Simulation summary

Within HSE12s, LiNaTe (F-43m, cubic) is found to have a calculated E_gap of 3.30 eV.
Nb7Ge (Pm-3) was studied in HISS, where its lowest zone-center optical phonon frequency (negative if imaginary) equals 123.4 cm⁻¹.
Tl2NaKCl4 (P2/m, monoclinic) (using the KNaTl2Br4 cell parameters) was studied in GGA-PBEsol (remark: without LO-TO splitting), where its ω_max(Γ) equals 141 cm⁻¹.
As measured, unstrained InCuTe2 (I-42d) has a band gap of 0.98 eV. chalcopyrite InCuTe2 (under +3.6% shear between [110] and [001]) was studied in HSE, where its calculated direct band gap equals 0.945 eV, its strain energy equals 3.637 meV/atom and its σ_shear equals 1.057 GPa.
Experiment gives NbSe2 (P63/mmc) a volume of 21.44 Å³/atom (diffraction). 2H-NbSe2 was studied in rVV10, where its V/N equals 23.0 Å3/atom.
Be4SeS3 (Amm2) was studied in TM, where its excess enthalpy over a mechanical mixture of P42/mnm BeS and P42/mnm BeSe equals 10.72 meV/atom.
In4Rh3Ir (Im-3m, cubic) was studied in TM, where its D(E) averaged from about 0.4 eV below to about 0.4 eV above EF equals 0.470 states/eV per atom and its excess enthalpy over a mechanical mixture of Pm-3m RhIn and Pm-3m IrIn equals -5.747 meV/atom.
Within r²SCAN, TiP4 (C2/m) is found to have a mass per unit volume of 3.352 g/cm^3, an average nearest-neighbor distance of 2.253 Å, an a-axis lattice constant of 10.14 Å, a b-axis length of 3.330 Å, a unit-cell parameter c of 5.296 Å and a lattice parameter β (conventional cell) of 107.9 deg.